Computed values

* Sn₂Si₃GeC₄ (P3m1): PBE V/N 14.9 Å³/atom
* vanadium arsenide (P6₃/mmc): PBEsol V/N 14.7 Å³/atom
* VNbTi₂Ta₄B₈ (C2/m): PBEsol V/N 11.4 Å³/atom
* BiSeI (Pnma): PET-MAD-S 1.6 (machine-learned potential) V/N 35.0 Å³/atom; vs experiment: volume 32.34 Å³/atom (293 K, diffraction)
* ordered Sn₀.₅Ge₀.₅Se (P2₁/m): rev-vdW-DF2 V/N 25.6 Å³/atom
* GaSc₂N₃ (Cmc2₁): r2SCAN V/N 12.6 Å³/atom
* Cd₄TeSSe₂ (Cm): PBE V/N 30.4 Å³/atom
* orthorhombic magnesium silicon nitride: PBEsol V/N 10.7 Å³/atom
* InAlAsSb (Pmm2): PBEsol V/N 28.4 Å³/atom
* ordered Ba₀.₅Sr₀.₅Pb₃ (Fm3̄m): r2SCAN V/N 32.3 Å³/atom
* ordered Al₀.₅Ga₀.₅Sb (P4̄m2): PBE+D3(BJ) V/N 29.0 Å³/atom
* ordered ZnSe₀.₅S₀.₅ (P4̄m2): PET-MAD-S 1.6 (machine-learned potential) V/N 21.1 Å³/atom
* SnGaAg₄Cu₂ (Amm2): PET-OMat-S (machine-learned potential) V/N 16.9 Å³/atom
* Zn₈Se₃STe₄ (I4̄m2): PBE+D4 V/N 25.2 Å³/atom
* Pb₂PF (R3̄m): PET-MAD-S 1.6 (machine-learned potential) V/N 22.7 Å³/atom
* WTaCO (P3m1): PBE V/N 12.9 Å³/atom
* ZrSnS4 (P2/m): optB88-vdW V/N 23.3 Å³/atom
* titanium arsenide (P6₃/mmc): PET-OMat-S (machine-learned potential) V/N 17.5 Å³/atom
* Ca₂AsCl (P3m1): PET-OMat-S (machine-learned potential) V/N 30.5 Å³/atom
* zinc-blende ZnSe (F4̄3m): revPBE V/N 24.1 Å³/atom; vs experiment: volume 22.76 Å³/atom (diffraction)
* KInS2 (R-3m): PBE V/N 24.7 Å³/atom; vs experiment: KInS2 (C2/c): volume 27.91 Å³/atom (diffraction)
* titanium dioxide-II: PBE V/N 10.5 Å³/atom; vs experiment: TiO2 (P42/mnm): volume 10.40 Å³/atom (diffraction)
* ferroelectric sodium nitrite: PBEsol V/N 13.5 Å³/atom; vs experiment: volume 13.83 Å³/atom (diffraction)
* MoSSe (Pm): PBE+D3(BJ) V/N 18.5 Å³/atom